First-principles data

formula, symmetry, system, method, remark, result, experimental value
Mg3Ca, "P63/mmc, hexagonal", "(10-11) facet, 15.7 Å thick film", HSE06 hybrid DFT, -, calculated E_gap 0.00 eV, -
Ta6C5, C2/m, -, PET-MAD-S 1.6 (machine-learned potential), -, bulk modulus K 222 GPa, -
TlMoOI4, "C2, monoclinic", "ultrathin sheet, 3-layer stack", r2SCAN meta-GGA, not the ground state, magnetization M 0.14 μB per atom, -
HgKS, "C2/m, monoclinic", "(001) facet, 14.2 Å thick film", r²SCAN+rVV10, -, E_vac − E_CBM 1.90 eV, -
Ni2CoRu3, "Cm, monoclinic", "(010) facet, 7.8 Å thick film", DFT (PBEsol), -, electron work function 4.63 eV, -
V3Mo5, Im-3m, "neutral Mo vacancy (next to 2 Mo and 6 V), 32-atom cell, Mo-rich", AM05, doubtful: it includes the strain energy of another functional's geometry, ΔE_f 4.11 eV, -
V2Ti2C3N, "R-3m, rhombohedral", "(11-20) facet, 5.9 Å thick film", r2SCAN meta-GGA, -, E_surf 3.29 J/m^2, -
CuBa2O2F2, "I4/mmm, tetragonal", "neutral copper monovacancy, 35-atom supercell, referenced to the pure elements", r2SCAN meta-GGA, -, ΔE_f 1.24 eV, -
InNiRbCl6, "P312, trigonal", "(11-20) facet, 12.7 Å thick film", r²SCAN+rVV10, -, calculated E_gap 2.06 eV, -
Cu3PdLa2As4, "P-4m2, tetragonal", "yttrium-on-lanthanum substitution, 1 out of 8", HSE06 hybrid DFT, -, DOS near E_F (about ±0.4 eV) 0.173 states/eV per atom, -
BiSeI, "Pnma, orthorhombic", "(010) facet, 4.2 Å thick film", r²SCAN+D3(BJ), -, E_vac − E_CBM 3.97 eV, "BiSeI (Pnma): electron affinity 4.1 eV (film, UPS ionisation energy minus the measured optical gap)"
Ni6Ge2Si, "P-62m, hexagonal", -, MACE-MPA-0 (machine-learned potential), -, formation enthalpy -0.40 eV atom⁻¹, -